1. SnPAs$_2$ (R3m): rVV10 density 5.084 g/cm³, mean distance to the nearest neighbour 2.616 Å, lattice constant a 3.691 Å, lattice constant c 24.88 Å, mean distance from the P site to its 3 nearest neighbours 2.481 Å
2. manganese ditelluride (MnTe$_2$) (R$\bar{3}$m): r2SCAN+rVV10 formation energy -0.41 eV per atom; vs lab value: MnTe2 (Pa-3): formation enthalpy -125.6 kJ/mol
3. Pt$_2$ZrS$_2$Se$_4$ (P3m1): r2SCAN+rVV10 (remark: doubtful: it includes the strain energy of another functional's geometry) formation energy -0.87 eV per atom
4. CsGeBi (P63mc): SCAN formation energy -0.22 eV per atom
5. Co$_2$Mn$_2$TiZr (P$\bar{4}$m2): r2SCAN (remark: doubtful) density of states within about 0.4 eV of the Fermi level 0.869 states/eV per atom, spin polarisation near the Fermi level -12.93 %, largest spin moment on one atom 2.180 μB
6. chalcopyrite copper aluminum ditelluride, ε$_{biax}$ = +3% in the (001) plane, all other strains zero: HSE06 calculated smallest direct gap 1.903 eV, hole mass (harmonic mean over directions) 0.313 m_e, energy relative to the unstrained cell 16.80 meV/atom, mean in-plane stress, positive in tension 2.988 GPa; vs lab value: unstrained CuAlTe2 (I-42d): band gap 2.06 eV
7. SrMgSn2Se4 (Imma), Imma order with 62% unlike pairs: mBEEF (remark: doubtful: it includes the strain energy of another functional's geometry) formation energy -0.99 eV per atom
8. RuCo$_5$Mo$_2$ (Amm2): PBEsol calculated band gap 0.00 eV
9. NbK$_2$Cl$_2$Br$_4$ (C2/m): MACE-MPA-0 (machine-learned potential) formation energy -1.55 eV per atom
10. BaAu (Pm-3m): PBEsol longitudinal speed of sound in a polycrystal 2.584 km/s, transverse speed of sound in a polycrystal 1.332 km/s, elastic Debye temperature 142.8 K
11. Ir$_3$Fe (Pm$\bar{3}$m): r2SCAN (remark: not the ground state; doubtful) bulk modulus 360 GPa
12. Al$_2$Ni$_3$PdTi$_2$ (P3m1): PET-OMat-S (machine-learned potential) volume 14.0 Å³ per atom
13. infinite-layer CuSrO$_2$, -1.5% uniaxial strain parallel to [001]: CHGNet 0.3.0 (machine-learned potential) volume 13.4 Å³ per atom
14. AlFeLa$_2$O$_6$ (C2/m), ε$_{biax}$ = +3% in the (001) plane, all other strains zero: r2SCAN largest spin moment on one atom 4.108 μB, energy relative to the unstrained cell 26.33 meV/atom, mean in-plane stress, positive in tension 11.66 GPa
15. Mn$_2$CoFe$_3$ (C2/m), ε$_{biax}$ = +1.6% in the (001) plane, all other strains zero: HSE06 density of states within about 0.2 eV of the Fermi level 0.386 states/eV per atom, spin polarisation near the Fermi level -46.55 %, largest spin moment on one atom 3.600 μB
16. Zn$_4$HgS$_2$Se$_3$ (R3m), (10$\bar{1}$0) biaxial strain, ε = -0.8%: Stillinger-Weber (force field) volume 22.4 Å³ per atom
17. Al$_3$CoW$_2$ (R$\bar{3}$m), (0001) biaxial strain, ε = -1.5%: EAM (force field) (remark: doubtful: it relaxed to a cell whose proportions differ from the given one's by over 8%) energy relative to the unstrained cell 5.760 meV/atom, mean in-plane stress, positive in tension -4.083 GPa
18. D022 Ni$_3$Nb: SOGGA11 volume 12.9 Å³ per atom; vs lab value: volume 12.14 Å³/atom (diffraction)
19. Ga$_2$ZnCu (Cmcm): PBEsol volume 15.1 Å³ per atom
20. Au$_2$Ti (I4/mmm): PBEsol magnetic moment 0.10 μB per atom
21. hexagonal LiO (P63/mmc): HSE06 onset of strong absorption (10 per μm) 7.001 eV, reflectance at 589 nm 5.560 %, refractive index at 589 nm 1.617, extinction coefficient at 589 nm 0.000, refractive index at 193 nm 1.784, extinction coefficient at 193 nm 0.104
22. MoGd$_2$O$_2$ (I4/mmm), +2% uniaxial strain parallel to [001]: r2SCAN density of states within about 0.2 eV of the Fermi level 0.138 states/eV per atom, spin polarisation near the Fermi level -52.98 %, largest spin moment on one atom 6.784 μB
23. Ni$_2$Ru$_3$La (P6/mmm): HSE06 (remark: doubtful: it includes the strain energy of another functional's geometry) formation energy -0.01 eV per atom
24. Pt$_2$ZrSe$_6$ (C2/m), (001) biaxial strain, ε = +2.4%: TM hole mass (harmonic mean over directions) 0.522 m_e
25. Pb5HgS6 (C2/m), -1.6% biaxial strain in the (001) plane: PBEsol calculated band gap 0.34 eV
26. Al$_3$GaPd$_4$La$_2$ (P$\bar{4}$m2), -3.6% uniaxial strain parallel to [001]: HSE06 (remark: doubtful) density of states within about 0.2 eV of the Fermi level 0.458 states/eV per atom, energy relative to the unstrained cell 6.668 meV/atom
27. LaB$_2$C (R$\bar{3}$m): PBEsol lowest optical phonon at the zone centre (negative if imaginary) 125.6 cm⁻¹
28. Ba2IrCuGa4 (Amm2): PET-MAD-S 1.6 (machine-learned potential) bulk modulus 58 GPa
29. Cu$_4$Sc$_3$ (I4/mmm), (001) biaxial strain, ε = -1.6%: GAM magnetic moment 0.05 μB per atom
30. TiAlAgO$_4$ (I$\bar{4}$): PBEsol formation energy -2.34 eV per atom
31. Zn$_2$Pb$_5$Se$_2$Te$_5$ (R3m), cell parameters taken from Pb$_5$Cd$_2$Se$_2$Te$_5$: r2SCAN mean distance to the nearest neighbour 2.956 Å, mean distance from the Zn site to its 6 nearest neighbours 3.014 Å
32. Al$_6$Au$_5$Ag$_3$ (Amm2), pressurized to 10 GPa: PBEsol volume 15.1 Å³ per atom